Computed values

Crystal, Space group, Case, Method, Result, lab value
ZrMoSi4, "P2, No. 3", "uniaxial strain ∥ [001]: +1.6%, transverse dimensions constant", DFT (LDA), electronic density of states near the Fermi level (within about 0.4 eV) 0.303 states/eV per atom; E_strain 3.401 meV atom⁻¹; uniaxial tensile stress (negative in compression) 4.696 GPa, -
B2 ScRu, "Pm-3m, No. 221", "(111) biaxial strain, ε∥ = +3%, ε⊥ = 0", DFT (LDA), electronic density of states near the Fermi level (within about 0.2 eV) 0.983 states/eV per atom; avg. Fermi velocity vF 4.929 10⁵ m/s; E_strain 31.98 meV atom⁻¹; ⟨σ∥⟩ (tension positive) 9.688 GPa, -
cupric oxide, "P4/nmm, No. 129", -, rev-vdW-DF2, V/N 11.8 A^3/atom, CuO (C2/c): volume = 10.11 Å³/atom (diffraction)
LiFeAsO4, I-4, -, DFT-PBE, total magnetic moment per atom 0.57 μ_B/atom, -